Benchmark for C2H15MgNO11S (P-1)

### Volume
| source | value | notes |
|---|---|---|
| r²SCAN+rVV10 | 8.17 Å³/atom | calculated |
| experiment | 8.62 Å³/atom | 293 K, diffraction |